DFT results

formula	symmetry	system	experiment	functional	V/N [Å³ per atom]
KCaCO3F	P-6m2	+1% biaxial strain in the (0001) plane	unstrained KCaCO3F (P-6m2): volume = 14.34 Å³/atom (295 K, diffraction)	PET-MAD-S 1.6 (machine-learned potential)	14.4
tetragonal BaSrTi2O6 (BST 50/50)	P4/mmm	-	-	rigid-ion Morse (force field)	12.4
cubic trivanadium silicide	-	-	volume = 13.30 Å³/atom (diffraction)	SevenNet-l3i5 (machine-learned potential)	13.0
cubic Br3 Cs1 Tl1	Pm-3m	-	-	DFT-PBE	40.5
trigonal Ir1 Ni7 Si4	P-3m1	-	-	revPBE	11.6
cubic InN (indium mononitride)	F-43m	(001) in-plane biaxial strain of -2.4%	unstrained InN (P63mc): volume = 15.39 Å³/atom (diffraction)	DFT-PBEsol	15.2
cubic Au1 Bi1 Li2	F-43m	under an applied pressure of 2.5 GPa	Au1 Bi1 Li2 (F-43m) at ambient pressure: volume = 18.38 Å³/atom (diffraction)	MACE-MPA-0 (machine-learned potential)	18.7
monoclinic As1 Ga2 P1	Cm	(010) in-plane biaxial strain of +3.6%	-	MACE-MPA-0 (machine-learned potential)	23.4
monoclinic C3 Si5	Pm	under uniaxial strain of +1% in the [100] direction	-	MEAM (force field)	12.7
rhombohedral Ge1 Li2 O6 W1	R-3	-	-	PET-OMat-S (machine-learned potential)	9.9
tetragonal Al2 As3 Ga2 P1	P-4m2	(001) in-plane biaxial strain of +0.5%	-	DFT-PBEsol	22.2
Ruddlesden-Popper Sr2ZrO4	-	-	-	DFT-PBEsol	15.3
monoclinic Ge1 Pd1 Pt3 Si3	Pm	-	-	rev-vdW-DF2	15.7
cuprite red copper oxide	-	-	volume = 12.96 Å³/atom (diffraction)	DFT-PBEsol	12.6
TlTi5S8	C2/m	+1.2% biaxial strain in the (001) plane	-	GFN1-xTB (tight binding)	17.9
trigonal Ga2 In1 N3	P-3m1	-	-	DFT-PBE	10.8